Compound  Space group  System  Method  Remark  Computed VBM–CBM gap [eV]  experimental value
GdCuF₆  R-3m, rhombohedral  keeping the LaCuF₆ lattice  HSE06  -  3.09  -
4H-germanium  -  shear strain of +4.5% between the [11-20] and [1-100] directions  LDA (VWN)  -  0.00  -
CdPO₂F  P2₁/m, monoclinic  -  vdW-DF2  -  1.83  -
Li₂ZnTi₃O₈  P2₁3, cubic  -1.6% isotropic strain within the (001) plane  HSE06  -  4.92  -
MgZn₅S₆  C222, orthorhombic  -1% [001] uniaxial strain  evGW0@PBEsol  -  3.72  -
IrCuAl₂  Cmme, orthorhombic  -1.6% [010] uniaxial strain  HSEsol  -  0.00  -
Sr₃SiN₃  R-3, rhombohedral  -  SCAN  -  0.34  -
BaNiO₂  Cmcm, orthorhombic  +2.4% isotropic strain within the (100) plane  r2SCAN  -  1.00  -
InCoS₂  R-3m, rhombohedral  keeping the AuCoS₂ lattice  PBEsol+DMFT  -  0.00  -
Fr₂ZnCdAs₂  P-6m2, hexagonal  ε_biax = +1.5% in the (0001) plane, all other strains zero  HSEsol+SOC  doubtful: so small a gap may close between the k-points  0.02  -
Mo₃Pt₅  Pmm2, orthorhombic  uniaxial ε_[100] = +3.6%, ε⊥ = 0  HSE06  -  0.00  -
barium azide (BaN₆)  P2₁/m, monoclinic  -  SOGGA11-X  -  6.84  -
Na₆O₂ClBr  Cmmm, orthorhombic  -  HSE06  -  3.32  -
gamma′-Ni3Al  Pm-3m  -1% biaxial strain in the (001) plane  r2SCAN  -  0.00  unstrained Ni3Al (Cu3Au type, Pm-3m): band gap 0 eV (a metal, no gap)
sodium bismuth sulfide (NaBiS₂)  P4/mmm, tetragonal  -  r2SCAN+rVV10  -  0.00  NaBiS2 (alloy, Fm-3m): band gap 1.4 eV (nanostructure, optical absorption)
Cd₄ZnHgSe₆  P1, triclinic  -  HSE06  -  1.29  -
ordered GeSe₀.₈Te₀.₂  I4/mmm, tetragonal  -  HSE06  -  0.17  -
AlIn₂N₂P  Imm2, orthorhombic  -  MS-PBEl  -  0.18  -
gallium dibromide (GaBr₂)  Cm, monoclinic  -  LDA  -  2.74  -
HfSTe  P2/m, monoclinic  -  optB88-vdW  -  0.00  -
Cu₄Zn₂SiGeS₈  C2, monoclinic  +3% [010] uniaxial strain  PBEsol+D3(BJ)  -  0.90  -
CaGe₂P₂  R-3m, rhombohedral  -0.8% isotropic strain within the (0001) plane  HSE06  -  0.00  -
Na₂Li₂ZrS₂O₂  C2/m, monoclinic  -  r2SCAN  -  1.90  -
In₂AlAs₂Sb  P-3m1, trigonal  -1.5% isotropic strain within the (0001) plane  HSE06  -  0.00  -
C₆H₂Cl₄  P2₁/c, monoclinic  -  HSE06+D3(BJ)  -  4.49  -
MgHgZnSe₃  P6₃mc, hexagonal  6 GPa  HSE06  -  1.49  -
SnS2  Fd-3m  -  HSE06  -  2.08  SnS2 (P-3m1): band gap 2.21 eV (single crystal, grown by chemical vapor transport)
Ba₂WO₅  Pnma, orthorhombic  +0.5% isotropic strain within the (001) plane  HSE06  -  4.31  unstrained Ba2WO5 (Pnma): band gap 3.9 eV (powder, UV-vis diffuse reflectance)
V₄CoNi₃Si₄  Pmm2, orthorhombic  2 GPa  HISS  -  0.00  -
IrAu₃  Pm-3m, cubic  -  r2SCAN  -  0.00  -
bismuth indate (BiInO₃)  Pna2₁, orthorhombic  -  mTASK  -  4.36  -
Bi2Ge2O7  Fd-3m  -  M11-L  -  2.25  -